Formula & Space group & System & lab value & Method & Result \\
\hline
Fe3C & Pnma & +1.5% biaxial strain in the (100) plane & Fe3C (Pnma): a = 5.084, b = 6.755, c = 4.516 Å (280 K, diffraction, on the paper's own axes); unstrained Fe3C (Pnma): density 7.694 g/cm³ (298 K) & DFT-PBEsol & lattice constant a 4.897 Å; lattice constant b 6.761 Å; lattice constant c 4.458 Å; density 8.080 g/cm³; mean distance to the nearest neighbour 1.954 Å; shortest distance from Fe to its first shell of neighbours 1.943 Å \\
Ca2ZnN2 & I4/mmm & +2.4% uniaxial strain along [110] & unstrained Ca2ZnN2 (I4/mmm): a = 3.583, c = 12.658 Å (powder X-ray diffraction) & DFT-PBE & lattice constant a 3.629 Å; lattice constant c 12.54 Å; density 3.490 g/cm³; mean distance to the nearest neighbour 2.056 Å; shortest distance from Ca to its first shell of neighbours 2.383 Å; longest distance from Ca to its first shell of neighbours 2.612 Å \\
Pb₃Se₂Te & C2/c, no. 15 & -1.6% (100) biaxial strain & - & DFT-PBE & lattice constant a 7.856 Å; lattice constant b 13.25 Å; lattice constant c 7.636 Å; density 8.012 g/cm³; mean distance to the nearest neighbour 3.104 Å; shortest distance from Te to its first shell of neighbours 3.202 Å \\
TiHfS₄ & P2/m, no. 10 & 1 GPa & - & PBE+D3(BJ) & lattice constant a 5.550 Å; lattice constant b 3.476 Å; lattice constant c 6.011 Å; density 5.077 g/cm³; mean distance to the nearest neighbour 2.443 Å; shortest distance from Ti to its first shell of neighbours 2.427 Å \\
Ta₅ZrC₆ & P-3m1, no. 164 & uniaxially strained by -1% along [11-20] & - & DFT-r2SCAN & lattice constant a 3.178 Å; lattice constant c 15.63 Å; density 13.05 g/cm³; mean distance to the nearest neighbour 2.231 Å; shortest distance from C to its first shell of neighbours 2.214 Å; longest distance from C to its first shell of neighbours 2.323 Å \\
TaScLi₂S₄ & P2/m, no. 10 & - & - & DFT-PBE & lattice constant a 6.133 Å; lattice constant b 3.495 Å; lattice constant c 6.308 Å; density 4.519 g/cm³; mean distance to the nearest neighbour 2.543 Å; β of the conventional cell 90.29 ° \\
Cr₂PAs & P-6m2, no. 187 & - & - & DFT-PBE & lattice constant a 3.520 Å; lattice constant c 5.567 Å; density 5.836 g/cm³; mean distance to the nearest neighbour 2.445 Å \\
Sn₂Cs₂Cl₃Br₃ & P4mm, no. 99 & +0.8% (110) biaxial strain & - & DFT-PBEsol & lattice constant a 5.656 Å; lattice constant c 11.46 Å; density 3.848 g/cm³; mean distance to the nearest neighbour 2.996 Å; shortest distance from Cl to its first shell of neighbours 2.705 Å; longest distance from Cl to its first shell of neighbours 2.829 Å \\
In2GaAlSb4 & Pmm2 & -1% uniaxial strain along [010] & - & DFT (LDA) & lattice constant a 4.441 Å; lattice constant b 8.792 Å; lattice constant c 6.296 Å; density 5.494 g/cm³; mean distance to the nearest neighbour 2.679 Å; shortest distance from Sb to its first shell of neighbours 2.637 Å \\
VIn₂PO₈ & Amm2, no. 38 & +1.2% (001) biaxial strain & - & DFT-r2SCAN & lattice constant a 6.827 Å; lattice constant b 5.613 Å; lattice constant c 8.157 Å; density 4.670 g/cm³; mean distance to the nearest neighbour 1.701 Å; shortest distance from In to its first shell of neighbours 2.087 Å \\
α-Al₂O₃ & - & -1.2% (0001) biaxial strain & unstrained Al2O3 (corundum, R-3c): a = 4.75, c = 12.97 Å (hexagonal axes), density 4 g/cm³ (298 K) & DFT-PBE & lattice constant a 4.750 Å; lattice constant c 13.20 Å; density 3.940 g/cm³; mean distance to the nearest neighbour 1.860 Å; shortest distance from O to its first shell of neighbours 1.860 Å; longest distance from O to its first shell of neighbours 1.980 Å \\
ZnMg₃O₄ & P2₁/m, no. 11 & - & - & DFT-PBE & lattice constant a 5.224 Å; lattice constant b 3.022 Å; lattice constant c 10.02 Å; density 4.313 g/cm³; mean distance to the nearest neighbour 2.122 Å; β of the conventional cell 99.98 ° \\